compound	space group	method	remark	mean atomic volume [Å³ per atom]	experiment
rock-salt calcium selenide	Fm-3m	r²SCAN-L	-	25.8	-
Cr3Ir	Pm-3n	BEEF-vdW	-	12.9	volume = 12.85 Å³/atom (diffraction)
Cs2HgCl4 (cesium tetrachloromercurate)	Pnma	LDA	-	31.8	volume = 35.76 Å³/atom (295 K, diffraction)
wüstite (iron(II) oxide)	-	PET-OMATPES (a learned potential that was trained on r²SCAN), at its own relaxed structure and not DFT's	-	9.7	volume = 10.12 Å³/atom (298 K, diffraction)
skutterudite EuOs4Sb12	-	PBE+D3	-	23.8	-
InBr (indium(I) bromide)	Cmcm	PBEsol	-	30.2	volume = 32.67 Å³/atom (diffraction)
LiIO3	P63	r²SCAN+D4	-	13.1	volume = 13.44 Å³/atom (diffraction)
Mn3Ta2O8 (manganese tantalum oxide)	I4_1/a	revTPSS	-	11.9	volume = 11.81 Å³/atom (100 K, diffraction)
eitelite Na2Mg(CO3)2	-	SCAN	-	10.2	volume = 10.52 Å³/atom (diffraction)
Nb-Ni compound NbNi3	Pmmn	PBE0	-	11.9	volume = 12.44 Å³/atom (diffraction)
Lu-Ag compound LuAg2	I4/mmm	OFR2	-	19.6	-
FeSO4	Pnma	vdW-DF3-opt2	-	11.8	volume = 11.81 Å³/atom (293 K, diffraction)
FeGa3 (iron trigallide)	P4_2/mnm	B3LYP	-	16.2	volume = 16.12 Å³/atom (diffraction)
Cs2TeI6	Fm-3m	RPBE	-	57.9	-
C15 NdPt2	-	MACE-MPA-0 (a learned potential that was trained on PBE), at its own relaxed structure and not DFT's	-	19.8	volume = 18.98 Å³/atom (diffraction)
CuHg(SeO3)2	P2_1/c	revTPSS	-	15.1	volume = 14.51 Å³/atom (293 K, diffraction)
zirconium tin carbide MAX phase	P6_3/mmc	SCAN	-	17.9	-
η′-Cu6Sn5	-	vdW-DF3-opt2	-	18.0	volume = 17.78 Å³/atom (diffraction)
La3Si2	P4/mbm	HSEsol	-	27.4	-
AlB2-type vanadium diboride	-	LDA	-	7.5	volume = 7.82 Å³/atom (diffraction)
Sn4As3	R-3m	RPBE	-	27.0	volume = 24.76 Å³/atom (diffraction)
PbVO3Cl	Pnma	r²SCAN+D4	-	15.9	-
Cs2HgSe2 (cesium mercury selenide)	Pbam	r²SCAN0	-	41.6	volume = 39.83 Å³/atom (100 K, diffraction)
Ba2CuTeO6	C2/m	PBE	it relaxed far from the starting structure	15.1	Ba2CuTeO6 (I4/m): volume = 13.50 Å³/atom (diffraction)
TiAl3-type TaPd3	-	PBE+D3	-	15.0	volume = 15.01 Å³/atom (diffraction)
Ba2YGaTe5	Cmc21	r²SCANh	-	36.2	volume = 34.73 Å³/atom (153 K, diffraction)
Sc5Ga3	P63/mcm	revPBE	-	21.7	-
orthorhombic chromium monoboride	-	r2SCAN	-	8.3	volume = 8.50 Å³/atom (diffraction)
Li2BeF4 (FLiBe)	R-3	PBE+D3	-	10.9	volume = 10.82 Å³/atom (diffraction)
Pb2V2O5(SeO3)2	P-1	r2SCAN	-	14.1	volume = 14.04 Å³/atom (293 K, diffraction)
GdFe3(BO3)4	R32	r²SCAN+U	-	10.1	volume = 9.87 Å³/atom (297 K, diffraction)
CoP3 (cobalt triphosphide)	Im-3	PBE	-	14.4	volume = 14.33 Å³/atom (diffraction)